Within r2SCAN, LaScHf2N4 in R-3m is found to have a shear modulus of 154 GPa and a Young's modulus of 370 GPa. Within HSE06, Ga2SiSe in I-42d is found to have a volume of 23.4 Å³/atom. La3AsTe3 in P2_13 was studied in PBEsol, where its density equals 7.01 g/cm³ and its energy above competing phases equals -5 meV/atom. The (111) surface of Y2PtSi6 in Cmce was studied in r2SCAN, where its work function equals 3.97 eV. Within r2SCAN, the (12-32) face of K3Na9BiNb3O16 in R3m (remark: may be polar) is found to have a surface energy of 0.59 J/m2. TbFeSi in P4/nmm was studied in r2SCAN (remark: 4f levels left out), where its calculated band gap equals 0.00 eV. Within r2SCAN+rVV10, TlHf3Te2 in P4/mmm is found to have a net moment of 0.00 μB/atom. Within r2SCAN, In4HfRu(BO3)6 in P-1 is found to have a net moment of 0.00 μB/atom. ZrTi2N3 in C2/m was studied in r2SCAN, where its shear modulus equals 173 GPa and its Young's modulus equals 428 GPa. perovskite CdHfO3 was studied in DD-r2SCANH with spin-orbit coupling, where its calculated band gap equals 4.87 eV. The (010) surface of B33 TiNi in Cmcm was studied in RPA, on RPBE's structures, where its adsorption energy of CO in the RPA equals -1.41 eV. Li2BaTiSe4 in I-42m was studied in r2SCAN+rVV10, where its net moment equals 0.00 μB/atom. The (001) face of Sc2CoGe6 in Cmce was studied in the study of adsorption in BEEF-vdW (on RPBE's structures), where its spread of the adsorption energy of C over BEEF-vdW's ensemble equals 0.23 eV, its spread of the adsorption energy of CH3 over BEEF-vdW's ensemble equals 0.15 eV and its spread of the adsorption energy of C less that of CH3 over BEEF-vdW's ensemble equals 0.19 eV. Within r2SCAN, the V_O× defect in KSr15Ir8Ta8O48 in R3 (in the oxygen-rich limit) is found to have a defect formation energy of 4.38 eV. The (100) face of LaCoGe3 in I4mm was studied in r2SCAN (remark: on (100), next to Co and La), where its energy of H2's fragments side by side in r2SCAN equals -0.74 eV. Pt5SnSi in P4/mmm was studied in r2SCAN, where its bulk modulus equals 224 GPa. Ag2Hg4Ni3F30 in P-1 was studied in r2SCAN+rVV10, where its net moment equals 0.00 μB/atom. Within a hybrid's calculation of manganese's light (HSE06 ΔSCF on r2SCAN+U's structure, scaled to measurement), SrMgSn2O6 in P4_2/nmc is found to have an energy of Mn²⁺'s emission of 2.38 eV. Zr5Al2C3 in R-3m was studied in r2SCAN, where its net moment equals 0.00 μB/atom. The (11-2) face of La2AlIrO6 in P2_1/c was studied in r2SCAN, where its surface energy equals 1.52 J/m2. Within r2SCAN+U, Cu2VO4 in I4_1/amd is found to have a largest atomic moment of 0.41 μB, a magnetisation of 0.15 T, a size of the spin polarisation at Fermi level of 100 % and a lead of parallel spins over the best other order of 8 meV per magnetic atom. IrPd6Pt18Cu7 in R32 was studied in r2SCAN, where its energy of formation equals -0.08 eV/atom. Within r2SCAN, Ni3Rh2AgGa4Bi in Cmcm is found to have a net moment of 0.00 μB/atom. Within r2SCAN, Fe3Ru2Si3 in P6_3/mcm is found to have a density of 7.36 g/cm³, a cohesive energy of 5.31 eV/atom and a states at Fermi level of 0.452 per eV per atom. The (210) face of La3BeN3 in P4/mmm was studied in r2SCAN, where its work function equals 2.21 eV. Within PBEsol, KPd4CdB2 in I-42m is found to have a density of 6.45 g/cm³, an energy above competing phases of 228 meV/atom and a states at Fermi level of 0.44 per eV per atom. Within r2SCAN+U, BaLaNiPaO6 in Pc (remark: the magnetic order is undecided) is found to have a largest atomic moment of 1.71 μB, a magnetisation of 0.00 T and a lead of parallel spins over the best other order of 0.0 meV per magnetic atom. The (212) face of MgRh3Ge2 in Pnma was studied in r2SCAN, where its work function equals 4.55 eV. GdAg4Ir3(SO4)8 in C2/m was studied in r2SCAN, where its density equals 5.12 g/cm³, its energy above competing phases equals 20 meV/atom and its cohesive energy equals 4.42 eV/atom. RuMo2Te4 in P-1 was studied in HSE06, where its calculated least direct gap equals 0.44 eV and its calculated band gap with spin-orbit coupling equals 0.20 eV. CuGeO3 in C2/m was studied in r2SCAN+U+rVV10, where its energy of formation equals -1.43 eV/atom. Within HSE06, B6PoO12 in R-3 is found to have a calculated band gap of 3.57 eV.